[DFT (PBEsol)] CsK2ScP2O8 (space group P-3m1, No. 164), +2.4% uniaxial strain along [11-20], other dimensions held: wavenumber of the lowest-lying optical phonon at the Brillouin zone centre (negative if imaginary) = 55.95 cm^-1, ε_∞ (isotropic average) = 3.051, long-wavelength index of refraction (isotropic average) = 1.747
[HSE06 hybrid DFT] Mg2AsP7 (space group P1), -1% biaxial strain in the (001) plane: wavenumber of the lowest-lying optical phonon at the Brillouin zone centre (negative if imaginary) = 120.7 cm^-1
[DFT (PBEsol)] TiMoCo6 (space group P4/mmm): enthalpy of formation = -0.20 eV per atom
[GFN1-xTB (tight binding)] Sn2Si3Ge3 (space group Pm, No. 6), +2% uniaxial strain along [001]: E(ε) − E(0) = 2.621 meV per atom, axial stress under uniaxial loading (tensile positive) = 1.626 GPa
[r2SCAN meta-GGA] BaTiNiAs2 (barium titanium nickel arsenide) (space group I-4m2, No. 119): crystallographic density D_x = 6.007 g/cm^3, average nearest-neighbor distance ⟨d_NN⟩ = 2.661 Å, unit-cell edge length a = 4.020 Å, cell parameter along the c axis = 13.47 Å, average of the 8 shortest interatomic distances from the Ba site = 3.441 Å
[HSE06+D3] CNH6F (space group R3m), +0.5% biaxial strain in the (0001) plane: volume per atom = 8.2 Å3/atom
[vdW-DF2] Rb2AsOF5 (space group I4mm, No. 107): volume per atom = 18.2 Å3/atom
[HSEsol] HfZr2Co3Zn3In3 (space group Imm2, No. 44), +1.5% biaxial strain in the (001) plane (remark: doubtful: the gap is so narrow that the bands may be crossed or inverted): theoretical direct band gap = 0.384 eV
[HISS+SOC] Ge3Al5 (space group Cmmm, No. 65) (remark: doubtful: it relaxed to a cell whose proportions differ from the given one's by over 8%): volume per atom = 16.9 Å3/atom
[HSE06 hybrid DFT] Ga2AsSb (space group R-3m, No. 166), on the lattice of Al2AsSb: N(E) within ~0.2 eV of E_F = 0.375 states/eV per atom, Fermi-surface average of v_F = 10.86 10⁵ m/s
[OFR2] LaV2Si2C (space group P4/mmm, No. 123), on the lattice of LaMo2Si2C: N(E) within ~0.2 eV of E_F = 0.714 states/eV per atom
[r2SCAN meta-GGA] WInO4 (tungsten indium oxide) (space group Cmmm, No. 65), +2% biaxial strain in the (001) plane: volume per atom = 12.3 Å3/atom
[rVV10] silver tricyanomethanide (space group Ima2, No. 46): wavenumber of the lowest-lying optical phonon at the Brillouin zone centre (negative if imaginary) = 41.20 cm^-1
[HISS] Y-Zr-Zn compound Y2Zr3Zn2 (space group R3m, No. 160), on the lattice of La2Zr3Zn2 (remark: doubtful: the average over energy may be far from the value at the Fermi level itself, and can even change the other way): N(E) within ~0.2 eV of E_F = 0.503 states/eV per atom
[PET-OMat-S (machine-learned potential)] BaSr2Te3 (space group P-3m1): isotropic average of the lattice thermal conductivity tensor at 300 K = 4.418 W/m-K, κ_L (⊥ c, 300 K) = 4.474 W/m-K, lattice thermal conductivity parallel to c (300 K) = 4.306 W/m-K, orientation-averaged phonon thermal conductivity at 300 K for isotopically pure material = 4.521 W/m-K
[LC-ωPBE] lead metasilicate (space group Pm-3m, No. 221), -1.5% biaxial strain in the (001) plane: theoretical direct band gap = 8.659 eV
[DFT-LDA] TaAu (space group P4/mmm): bulk resistivity × MFP, basal plane = 6.035 10⁻¹⁶ Ω m², ρλ along the c-axis = 14.42 10⁻¹⁶ Ω m²
[HSE06 hybrid DFT] La3LuS6 (lanthanum lutetium sulfide) (space group P3m1, No. 156): conduction-band effective mass = 0.59 m_e
[SevenNet-0 (machine-learned potential)] Ag2CdPbO4 (space group I-42m) (remark: doubtful: the cell is unstable against strain in DFT): G_Hill = 10.32 GPa, E_Hill = 29.55 GPa, elastic stiffness coefficient c11 = 76.55 GPa, elastic stiffness coefficient c12 = 69.56 GPa, elastic stiffness coefficient c13 = 66.41 GPa, elastic stiffness coefficient c33 = 86.20 GPa
[DFT (PBEsol)] zirconium carbosulfide (space group R3m, No. 160): volume per atom = 15.0 Å3/atom; vs measured: Zr2CS (P63/mmc): volume 15.12 Å³/atom (diffraction)
[DFT-LDA] Hf3Se2 (hafnium selenide) (space group I4/mmm, No. 139), +1% uniaxial strain along [110]: N(E) within ~0.2 eV of E_F = 0.353 states/eV per atom, E(ε) − E(0) = 1.635 meV per atom, axial stress under uniaxial loading (tensile positive) = 2.576 GPa
[r2SCAN meta-GGA] La-Ag-Al compound La2Ag2Al (space group Immm, No. 71): wavenumber of the lowest-lying optical phonon at the Brillouin zone centre (negative if imaginary) = 60.38 cm^-1
[r2SCAN+D4] KLi2PS4 (space group I-42m, No. 121): ε_∞ (isotropic average) = 3.838, long-wavelength index of refraction (isotropic average) = 1.959, birefringence n_∥ − n_⊥ relative to the optic axis = 0.003
[DFT (PBEsol)] CsLi2F3 (cesium lithium fluoride) (space group I4/mmm, No. 139): volume per atom = 13.3 Å3/atom
[r2SCAN meta-GGA] Ag-Au compound Ag2Au (space group I4/mmm, No. 139), +3% biaxial strain in the (001) plane: unit-cell edge length a = 2.987 Å, cell parameter along the c axis = 11.78 Å, crystallographic density D_x = 13.04 g/cm^3, average nearest-neighbor distance ⟨d_NN⟩ = 2.882 Å, shortest Au–neighbor distance in the first coordination shell = 2.885 Å, maximum first-shell Au–neighbour separation r_max = 2.987 Å
[DFT-LDA] Ti-Ta-Mo compound Ti2TaMo2 (space group R-3m, No. 166) (remark: doubtful: it includes the strain energy of another functional's geometry): enthalpy of formation = -0.13 eV per atom
[AM05] BaAg2P4 (space group Fddd) (remark: doubtful: it includes the strain energy of another functional's geometry): enthalpy of formation = -0.29 eV per atom
[r2SCAN meta-GGA] Ba2CuO3 (barium copper oxide) (space group Immm, No. 71), +1% uniaxial strain along [001]: N(E) within ~0.2 eV of E_F = 0.116 states/eV per atom, E(ε) − E(0) = 0.664 meV per atom, axial stress under uniaxial loading (tensile positive) = 1.207 GPa
[r2SCAN meta-GGA] GaB3N4 (space group Cm, No. 8): bulk modulus B = 301 GPa
[HSE06 hybrid DFT] Al4Ga4P3As4Sb (space group Pm, No. 6): theoretical E_gap = 1.26 eV
[PET-OMat-S (machine-learned potential)] Ba-Ag-Zn compound Ba4AgZn (space group P4/mmm, No. 123): wavenumber of the lowest-lying optical phonon at the Brillouin zone centre (negative if imaginary) = 20.07 cm^-1
[DFT (PBEsol)] Hf2VCN2 (space group Cm): bulk modulus B = 248 GPa